Task: estimate the LDA result for tungsten oxytetrachloride in I4 (remark: the highest of several in any direction).
Answer: longitudinal-optical (LO) phonon frequency at the Brillouin zone center 882 cm^-1

Task: estimate the PBE+D3 result for RhCeAs in Pnma.
Answer: K0 115 GPa
Experimentally, it has a bulk modulus of 70 GPa (250 K, synchrotron powder XRD in a diamond anvil cell to 2.5 GPa).

Task: estimate the r²SCAN result for chalcopyrite zinc germanium arsenide.
Answer: K0 70 GPa

Q: What does BLYP give for CdI2-type hafnium ditelluride (remark: it relaxed far from the starting structure)?
A: The cell length a is 4.125 Å and the lattice parameter c is 12.300 Å.
In experiments on it, a = 3.95, c = 6.66 Å (hexagonal).